Computed values

1. LaYCu₂O₄ (P-3m1): SevenNet-l3i5+D3(BJ) (machine-learned potential) (remark: without LO-TO splitting) top optical phonon 733 cm⁻¹
2. HfTa₃P₂ (I4mm): GGA-PBEsol (remark: without LO-TO splitting) top optical phonon 384 cm⁻¹
3. Li₃CeBi₂ (P-3m1), ε_biax = -0.75% in the (10-10) plane: PET-OMat-S (machine-learned potential) (remark: without LO-TO splitting) top optical phonon 350 cm⁻¹
4. B2 NiAl (Pm-3m), +2.25% [001]/[110] shear strain: optB88-vdW (remark: without LO-TO splitting) top optical phonon 296 cm⁻¹
5. Cu₂CdSnSSe₃ (Cm), +1% uniaxial strain parallel to [010]: GGA-PBEsol (remark: without LO-TO splitting) top optical phonon 305 cm⁻¹
6. PbSe₂ (Pa-3), ε_biax = -1.2% in the (111) plane: r²SCAN (remark: without LO-TO splitting) top optical phonon 271 cm⁻¹
7. KCdIrH6 (F-43m): PET-MAD-S 1.6 (machine-learned potential) (remark: without LO-TO splitting) top optical phonon 2029 cm⁻¹
8. Ga₂S₃ (C2/m): rVV10 (remark: without LO-TO splitting) top optical phonon 384 cm⁻¹ [observed: Ga2S3 (Cc): highest zone-centre phonon 411 cm⁻¹ (powder, infrared spectroscopy)]
9. Nb₂Ru₂CN (Imm2): PET-OMAD-S (machine-learned potential) (remark: without LO-TO splitting) top optical phonon 668 cm⁻¹
10. HfSe₃ (P2₁/m), -0.75% uniaxial strain parallel to [010]: rVV10 (remark: doubtful: the smearing may have much effect on the result; without LO-TO splitting) top optical phonon 258 cm⁻¹ [observed: unstrained HfSe3 (P21/m): highest zone-centre phonon 296 cm⁻¹ (298 K, Ag mode, Raman)]
11. AuSn₂Sb (R-3m), ε_biax = +2% in the (0001) plane: GGA-PBEsol (remark: without LO-TO splitting) top optical phonon 121 cm⁻¹
12. Cu₂InScO₄ (C2/m): r²SCAN (remark: without LO-TO splitting) top optical phonon 685 cm⁻¹
13. Au₂Pt (Immm), in the Rh₂Pt lattice: HSE (remark: without LO-TO splitting) top optical phonon 207 cm⁻¹
14. Li₅Ni (P-62m), in the Li₅Pd lattice: MACE-MPA-0 (machine-learned potential) (remark: without LO-TO splitting) top optical phonon 376 cm⁻¹
15. Zr₂Fe₂Al (Immm), -3% uniaxial strain parallel to [100]: GGA-PBEsol (remark: without LO-TO splitting) top optical phonon 368 cm⁻¹
16. Rb₂CaCl₂I₂ (I4/mmm), ε_biax = +1% in the (001) plane: r²SCAN (remark: without LO-TO splitting) top optical phonon 258 cm⁻¹
17. In₃GaAsBi₃ (R3m): r²SCAN (remark: without LO-TO splitting) top optical phonon 197 cm⁻¹
18. InGa₂AsSb₂ (I-4m2): PET-MAD-S 1.6 (machine-learned potential) (remark: without LO-TO splitting) top optical phonon 237 cm⁻¹
19. ordered Cd₀.₂₅Mg₀.₇₅S₀.₇₅Se₀.₂₅ (Pmm2): SevenNet-l3i5+D3(BJ) (machine-learned potential) (remark: without LO-TO splitting) top optical phonon 375 cm⁻¹
20. PbV₂O₆ (P-31m): SevenNet-l3i5 (machine-learned potential) (remark: without LO-TO splitting) top optical phonon 709 cm⁻¹
21. ordered GaAs₀.₅Sb₀.₅ (P3m1), under 4 GPa: PET-OMAD-S (machine-learned potential) (remark: without LO-TO splitting) top optical phonon 266 cm⁻¹
22. Mo₄W₅ (P-3m1), +3% [1-100]/[0001] shear strain: CHGNet 0.3.0 (machine-learned potential) (remark: without LO-TO splitting) top optical phonon 159 cm⁻¹
23. RbTlSn2Cl6 (R3), on the lattice of RbTlPb2Cl6: GGA-PBEsol (remark: without LO-TO splitting) top optical phonon 243 cm⁻¹
24. ZnInPS (R3m): r²SCAN (remark: without LO-TO splitting) top optical phonon 345 cm⁻¹